Calculated properties

crystal	symmetry	system	method	remark	result	measured
CaIn6Sn	P4/mmm	Cd at the In position (site 1 of 2), on 1 of 24 sublattice sites	r²SCAN+D3(BJ)	doubtful	N(E) within ~0.4 eV of EF 0.398 states/eV per atom	-
ZrTiPt2Si2	Pmc21	(010) surface, 22.3 Å film	r²SCAN+SOC	-	N(E) within ~0.2 eV of EF 0.427 states/eV per atom	-
RhPtPdSn	Pmmm	neutral Pd on the Pt site, supercell of 32 atoms	TASK	-	N(E) within ~0.4 eV of EF 0.743 states/eV per atom	-
Pb4SnSe3TeS	Pm	-	SOGGA	-	heat of formation -0.4 eV atom⁻¹	-
V4SiSe8	F-43m	(001)-oriented surface, film thickness 14.9 Å	PBEsol	-	surface energy 0.3 J m⁻²	-
MoNb2W5	Cmcm	-	PBEsol	-	N(E) within ~0.4 eV of EF 0.438 states/eV per atom	-
LiLuSeS	P1	-	SOGGA	-	V/N 20 A^3/atom	-
Ti5FeN6	C2/m	(010) surface, 8.9 Å film	MACE-MPA-0 (machine-learned potential)	not the ground state	surface energy 2.3 J m⁻²	-
RbK4F5	-	(110) film, about 11 Å thick ({321} on the underlying cubic axes)	HSE06	-	calculated minimum vertical band gap 5.935 eV	-
CuNbSe3	R-3	-	r2SCAN	-	a 6.383 Å; unit-cell edge length c 17.67 Å; volumetric mass density 6.287 g/cm3; average nearest-neighbor distance 2.511 Å; Cu–neighbour distance averaged over the 6 closest atoms 2.586 Å	-
Ba2LaRuO6	R-3	neutral Co interstitial, 30-atom cell, from the pure elements	r²SCAN+rVV10	not the ground state; doubtful: it includes the strain energy of another functional's geometry	E_f 2.4 eV	-
Ba2Pd4AuSn3	C222	Sb at the Sn position (5-fold site), on 1 of 9 sublattice sites	PET-OMat-S (machine-learned potential)	-	substitution energy E_sub -0.2 eV	-
CaMg6ZnO8	P4/mmm	neutral Li interstitial, 32-atom cell	HSE06	-	calculated maximum gap around the Fermi energy 3.541 eV; calculated energy gap between occupied and unoccupied states 0.000 eV	-
thortveitite-type lutetium disilicate	-	Hf at the Lu position, on 1 of 6 sublattice sites	DD-r²SCANH	-	calculated maximum gap around the Fermi energy 5.582 eV; calculated energy gap between occupied and unoccupied states 2.464 eV; net spin magnetic moment per cell 1 μ_B	undoped Lu2Si2O7 (C2/m): optical gap 7.15 eV (10 K, exciton peak in synchrotron VUV luminescence excitation)
Ti3Nb3Ge2Si	P-62m	(10-10)-oriented surface, film thickness 17.7 Å	r2SCAN	-	N(E) within ~0.2 eV of EF 0.581 states/eV per atom	-
KInP	C2/m	neutral P vacancy, supercell size: 36 atoms, reference: pure elements	r2SCAN	doubtful	E_f 2.1 eV	-